Simulation summary

tetragonal ScYTe (P4/nmm, No. 129); HSE06 (remark: doubtful: it includes the strain energy of another functional's geometry); heat of formation: -1.0 eV atom⁻¹
NbVO5 (P21/m), (010) surface, 9.2 Å film; PBEsol+U; electron affinity χ: 4.6 eV
tetragonal NbZrGe<sub>2</sub>Sb<sub>2</sub> (P4mm, No. 99), Nb<sub>Zr</sub><sup>×</sup> center, 24-atom supercell, elemental reference states; LDA (remark: doubtful: it includes the strain energy of another functional's geometry); E<sub>f</sub>: 1.1 eV
tetragonal ZnAgSr<sub>2</sub> (P4/mmm, No. 123); LDA (remark: without LO-TO splitting); top zone-centre optical mode: 137 cm-1
trigonal Cu<sub>2</sub>BaGeS<sub>4</sub> (P3<sub>1</sub>21, No. 152), v<sub>Cu</sub><sup>×</sup> center, simulation box of 24 atoms; HSE06 (remark: doubtful: the run may have ended in a false, metastable or unconverged electronic or spin state); computed widest DOS gap near the Fermi level E<sub>F</sub>: 2.385 eV; total spin moment m<sub>s</sub> of the cell: 0.000 Bohr magnetons; largest atomic spin magnetic moment: 0.000 Bohr magnetons [experiment: undoped Cu2BaGeS4 (P3121): band gap 2.49 eV (UV-vis diffuse reflectance)]
tetragonal Ni<sub>4</sub>YSb<sub>2</sub> (P4<sub>2</sub>/mnm, No. 136), v<sub>Y</sub><sup>×</sup> center, 28-atom supercell, elemental reference states; PET-OMAD-S (machine-learned potential); E<sub>f</sub>: 2.6 eV
trigonal Cu<sub>2</sub>Pt<sub>3</sub> (P-3m1, No. 164); MEAM (force field); elastic constant C<sub>44</sub>: 45.47 GPa; ν<sub>H</sub>: 0.374; polycrystalline longitudinal sound velocity: 4.132 km s⁻¹; aggregate shear-wave velocity V<sub>S</sub>: 1.853 km s⁻¹; Debye temperature from elastic constants: 257.6 K
AgNCO (Cmcm), Ti substituting for Ag, 8.33% Ti; HSE06+D3(BJ) (remark: doubtful: the moment doesn't fit the electron count, so bands are partly filled on this k-mesh); computed widest DOS gap near the Fermi level E<sub>F</sub>: 1.464 eV; computed electronic gap between occupied and empty levels: 0.000 eV; total spin moment m<sub>s</sub> of the cell: 1.75 Bohr magnetons; largest atomic spin magnetic moment: 1.319 Bohr magnetons [experiment: undoped AgNCO (Cmcm): optical gap 4.0 eV (optical)]